Q: What does DSH give for NaCl-type BaO (+2.4% biaxial strain in the (001) plane)?
A: The computed bandgap energy is 4.55 eV.
Experimentally, unstrained BaO (Fm-3m) has a band gap of 3.95 eV.

Q: What does PET-MAD-S 1.6 (machine-learned potential) give for tetragonal Ti3MoIn2 (P4/mmm, no. 123)?
A: The C44 is 54.02 GPa, the VRH Poisson's ratio is 0.306, the aggregate compressional wave velocity V_P is 4.801 km s⁻¹, the shear sound speed (polycrystalline) is 2.536 km s⁻¹ and the Debye temperature from elastic constants is 322.1 K.

Q: What does PBEsol give for rhombohedral Pb4HgSTe4 (R-3m, no. 166)?
A: The formation energy from the elements is -0.32 eV/atom.

Task: estimate the optPBE-vdW result for rhombohedral In2Al3N3P2 (R3m, no. 160).
Answer: formation energy from the elements -0.45 eV/atom